When LN-type ZnSnO3 is calculated with Boltzmann equation in r2SCAN, the proportion of κ_L due to wave-like phonon tunnelling at 300 K (Boltzmann equation, r2SCAN) is 5.09 %, the r2SCAN anisotropy ratio (max/min) of the lattice thermal conductivity κ_L at 300 K is 1.14, the lowest directional κ_L at 300 K (r2SCAN) is 7.70 W/m·K, the average frequency-normalised phonon broadening at 300 K at the r2SCAN level is 2.3 % and the average lattice thermal conductivity at 300 K from the Boltzmann transport equation with r2SCAN is 8.06 W/m·K.

We ran Boltzmann equation in r2SCAN on BaGa4O7 (space group C2/c) and found that its proportion of κ_L due to wave-like phonon tunnelling at 300 K (Boltzmann equation, r2SCAN) is 8.28 %, its κ_L,max/κ_L,min at 300 K (r2SCAN, BTE) is 1.68, its 300 K lattice thermal conductivity (LTC) in the lowest-κ direction from r2SCAN Boltzmann transport calculations is 3.70 W/m·K, its mean ratio of phonon line width to phonon frequency at 300 K (DFT-BTE, r2SCAN) is 1.89 % and its r²SCAN-calculated mean κ_ph at 300 K is 4.65 W/m·K.

When SrSn2O3 (space group Pnma) is calculated with Boltzmann equation in r2SCAN+rVV10, the proportion of κ_L due to wave-like phonon tunnelling at 300 K (Boltzmann equation, r2SCAN) is 12.90 %, the mean ratio of phonon line width to phonon frequency at 300 K (DFT-BTE, r2SCAN) is 7.22 % and the direction-averaged lattice thermal conductivity κ_L at 300 K from dispersion-corrected r2SCAN is 1.82 W/m·K.

We ran Boltzmann equation in r2SCAN on Cu2InGaS4 (space group I-4) and found that its proportion of κ_L due to wave-like phonon tunnelling at 300 K (Boltzmann equation, r2SCAN) is 1.62 %, its κ_L,max/κ_L,min at 300 K (r2SCAN, BTE) is 1.02, its 300 K lattice thermal conductivity (LTC) in the lowest-κ direction from r2SCAN Boltzmann transport calculations is 7.99 W/m·K, its mean ratio of phonon line width to phonon frequency at 300 K (DFT-BTE, r2SCAN) is 2.44 % and its average lattice thermal conductivity at 300 K from the Boltzmann transport equation with r2SCAN is 8.09 W/m·K.

When orthorhombic Cu2ZnSiSe4 is calculated with Boltzmann equation in r2SCAN, the proportion of κ_L due to wave-like phonon tunnelling at 300 K (Boltzmann equation, r2SCAN) is 3.00 %, the κ_L,max/κ_L,min at 300 K (r2SCAN, BTE) is 1.25, the 300 K lattice thermal conductivity (LTC) in the lowest-κ direction from r2SCAN Boltzmann transport calculations is 4.36 W/m·K, the mean ratio of phonon line width to phonon frequency at 300 K (DFT-BTE, r2SCAN) is 2.10 % and the r²SCAN-calculated mean κ_ph at 300 K is 4.93 W/m·K.

When ordered MgSe0.5S0.5 (space group P-4m2) is calculated with Boltzmann equation in r2SCAN, the proportion of κ_L due to wave-like phonon tunnelling at 300 K (Boltzmann equation, r2SCAN) is 0.32 %, the κ_L,max/κ_L,min at 300 K (r2SCAN, BTE) is 1.29, the 300 K lattice thermal conductivity (LTC) in the lowest-κ direction from r2SCAN Boltzmann transport calculations is 17.12 W/m·K, the mean ratio of phonon line width to phonon frequency at 300 K (DFT-BTE, r2SCAN) is 0.71 %, the average lattice thermal conductivity at 300 K from the Boltzmann transport equation with r2SCAN is 20.41 W/m·K and the average lattice thermal conductivity at 300 K for a grain size of 20 nm (r2SCAN) is 5.02 W/m·K.

We ran Boltzmann equation in r2SCAN on chalcopyrite CuGaTe2 (space group I-42d) and found that its proportion of κ_L due to wave-like phonon tunnelling at 300 K (Boltzmann equation, r2SCAN) is 1.30 %, its κ_L,max/κ_L,min at 300 K (r2SCAN, BTE) is 1.00, its 300 K lattice thermal conductivity (LTC) in the lowest-κ direction from r2SCAN Boltzmann transport calculations is 11.82 W/m·K, its mean ratio of phonon line width to phonon frequency at 300 K (DFT-BTE, r2SCAN) is 1.01 % and its r²SCAN-calculated mean κ_ph at 300 K is 11.85 W/m·K. Experimentally, it has a thermal conductivity of 5.5 W/(m K) (polycrystal, 97% dense, 300 K, absolute steady-state method).

We ran Boltzmann equation in r2SCAN on LuAsO4 (space group I4_1/amd) and found that its proportion of κ_L due to wave-like phonon tunnelling at 300 K (Boltzmann equation, r2SCAN) is 2.99 %, its r2SCAN anisotropy ratio (max/min) of the lattice thermal conductivity κ_L at 300 K is 1.28, its lowest directional κ_L at 300 K (r2SCAN) is 9.74 W/m·K, its average frequency-normalised phonon broadening at 300 K at the r2SCAN level is 1.4 % and its average lattice thermal conductivity at 300 K from the Boltzmann transport equation with r2SCAN is 10.65 W/m·K.

We ran Boltzmann equation in r2SCAN on Ti6Ga2O (space group Fm-3m) and found that its proportion of κ_L due to wave-like phonon tunnelling at 300 K (Boltzmann equation, r2SCAN) is 2.84 %, its κ_L,max/κ_L,min at 300 K (r2SCAN, BTE) is 1.00, its 300 K lattice thermal conductivity (LTC) in the lowest-κ direction from r2SCAN Boltzmann transport calculations is 12.89 W/m·K, its average frequency-normalised phonon broadening at 300 K at the r2SCAN level is 0.8 % and its r²SCAN-calculated mean κ_ph at 300 K is 12.89 W/m·K.

When Al2AsP (space group R3m) is calculated with Boltzmann equation in r2SCAN, the proportion of κ_L due to wave-like phonon tunnelling at 300 K (Boltzmann equation, r2SCAN) is 0.15 %, the κ_L,max/κ_L,min at 300 K (r2SCAN, BTE) is 1.39, the 300 K lattice thermal conductivity (LTC) in the lowest-κ direction from r2SCAN Boltzmann transport calculations is 49.90 W/m·K, the mean ratio of phonon line width to phonon frequency at 300 K (DFT-BTE, r2SCAN) is 0.33 % and the average lattice thermal conductivity at 300 K from the Boltzmann transport equation with r2SCAN is 62.83 W/m·K.

When AgGa3As2Te2 (space group P-4m2) is calculated with Boltzmann equation in r2SCAN+rVV10, the proportion of κ_L due to wave-like phonon tunnelling at 300 K (Boltzmann equation, r2SCAN) is 3.92 %, the κ_L,max/κ_L,min at 300 K (r2SCAN, BTE) is 3.31, the 300 K lattice thermal conductivity (LTC) in the lowest-κ direction from r2SCAN Boltzmann transport calculations is 0.96 W/m·K, the mean ratio of phonon line width to phonon frequency at 300 K (DFT-BTE, r2SCAN) is 2.49 % and the direction-averaged lattice thermal conductivity κ_L at 300 K from dispersion-corrected r2SCAN is 2.43 W/m·K.

When Ba3Hf2O7 (space group I4/mmm) is calculated with Boltzmann equation in r2SCAN, the proportion of κ_L due to wave-like phonon tunnelling at 300 K (Boltzmann equation, r2SCAN) is 9.00 %, the κ_L,max/κ_L,min at 300 K (r2SCAN, BTE) is 1.91, the 300 K lattice thermal conductivity (LTC) in the lowest-κ direction from r2SCAN Boltzmann transport calculations is 2.67 W/m·K, the mean ratio of phonon line width to phonon frequency at 300 K (DFT-BTE, r2SCAN) is 2.80 % and the r²SCAN-calculated mean κ_ph at 300 K is 4.29 W/m·K.